| Compound | Space group | System | Method | Remark | Result | measured |
|---|---|---|---|---|---|---|
| rhombohedral CsBiTe$_2$ | R3m | - | PBEsol | - | bulk modulus B$_0$ 27 GPa | - |
| hexagonal AuNiS$_2$ | P6$_3$/mmc | - | r2SCAN | - | volume per atom 17.3 Å³ per atom | - |
| tetragonal Cs$_2$WCl$_4$I$_2$ | I4/mmm | - | r2SCAN+SOC | - | volume per atom 35.2 Å³ per atom | - |
| orthorhombic ScAgSe$_2$ | P2$_1$2$_1$2$_1$ | - | SevenNet-l3i5+D3(BJ) (machine-learned potential) | - | formation energy -1.09 eV atom⁻¹ | - |
| orthorhombic WP$_2$ | - | +2.4% shear strain between [100] and [001] | vdW-DF-cx | - | calculated VBM–CBM gap 0.00 eV | unstrained WP2 (Cmc21): band gap 0 eV (a metal, no gap) |
| orthorhombic Pb$_2$SO | Pmma | - | N12 | - | formation energy -0.53 eV atom⁻¹ | - |
| trigonal SrScIr$_2$Ga$_2$ | P-3m1 | - | optB88-vdW | - | formation energy -0.76 eV atom⁻¹ | - |
| orthorhombic BaCr$_2$O$_5$ | Pmmn | +1.5% uniaxial strain along [001] | r2SCAN | - | volume per atom 14.2 Å³ per atom | - |
| orthorhombic TiBr$_2$Cl | Amm2 | +0.5% biaxial strain in the (100) plane | HSE06+D3 | - | longest center-to-vertex distance in the Br coordination polyhedron 2.596 Å; ε$_⊥$ (normal to the (100) plane) -0.044 % | - |
| cubic CuZrF6 | Fm-3m | - | rev-vdW-DF2 | - | total magnetic moment per atom 0.12 Bohr magnetons per atom | - |
| trigonal SrHg$_5$Bi$_4$ | P-3m1 | - | LDA | - | D(E) averaged from about 0.2 eV below to about 0.2 eV above E$_F$ 0.391 states/eV per atom | - |
| orthorhombic Ge$_4$SiC$_3$ | Pmm2 | - | r2SCANh | - | calculated VBM–CBM gap 0.84 eV | - |
| trigonal V$_4$Se$_7$S | P3m1 | spins ferromagnetic | rVV10 | - | D(E) averaged from about 0.4 eV below to about 0.4 eV above E$_F$ 0.621 states/eV per atom; spin polarisation of the electronic states near the Fermi level 33.29 %; highest spin moment of any atom 1.065 μ_B | - |
| cubic IrRuZnGa | F-43m | -2% biaxial strain in the (110) plane | r2SCAN | - | volume per atom 13.3 Å³ per atom | - |
| rhombohedral Re$_3$TiS$_4$Te$_4$ | R3m | - | PBEsol | - | formation energy -0.56 eV atom⁻¹ | - |
| tetragonal Cs$_5$AuO$_2$Te | P4/mmm | - | PBEsol | - | Im(ñ) at 193 nm 1.026 | - |
| monoclinic Ga$_4$Al$_2$P$_3$As$_3$ | Pm | - | GW (G0W0@PBE) | - | calculated VBM–CBM gap 1.70 eV | - |
| wurtzite BP | P6$_3$mc | +6.75% shear strain between [1-100] and [11-20] | PBEsol | doubtful: the gap is so narrow that the bands may be crossed or inverted | calculated lowest direct bandgap 1.748 eV | BP (F-43m): smallest direct gap 4.25 eV (film, photo- and electroreflectance) |
| orthorhombic In$_2$AgSb | Amm2 | - | WC | - | Fermi velocity averaged over the Fermi surface 5.767 10⁵ m/s | - |
| trigonal W$_2$MoS$_2$Se$_2$Te$_2$ | P3m1 | -1.5% biaxial strain in the (0001) plane | r2SCAN+D3(BJ) | - | optical transition energy (median) 3.803 eV; elastic strain energy 7.365 meV/atom; direction-averaged in-plane stress σ$_{ip}$ (positive for tension) -3.617 GPa | - |
| monoclinic SrMnCl$_4$ | P2/m | - | LDA+U | - | total magnetic moment per atom 0.83 Bohr magnetons per atom | - |
| cubic KRbNaHoF$_6$ | F-43m | - | PBEsol | - | unit-cell parameter a 8.795 Å; theoretical density 4.163 g/cm³; mean distance to the closest neighbouring atom 2.352 Å | - |
| orthorhombic Li$_2$InBS$_4$ | Ama2 | - | SCAN+rVV10 | - | average electron effective mass 0.23 m₀ | - |
| Ag3Ir2Co5 | P3m1 | - | vdW-DF-cx | doubtful: it includes the strain energy of another functional's geometry | formation energy 0.24 eV atom⁻¹ | - |